Calculated properties

PBEsol0 predicts that Zn5S2Se2Te in I-4m2 (+3% uniaxial strain along [001], other dimensions held) has a theoretical bandgap of 2.50 eV.
r²SCANh predicts that α2-GaTi3 (under biaxial strain of +1.5% in the (0001) plane, other dimensions fixed) has a theoretical bandgap of 0.00 eV.
rSCAN gives rock-salt TiN in Fm-3m a volume per atom of 9.5 Å3/atom. In experiments on it, the volume is 9.49 Å³/atom (diffraction).
r2SCAN gives Hg2PI in P3m1 (fixed Cd2PI cell) a theoretical bandgap of 0.00 eV.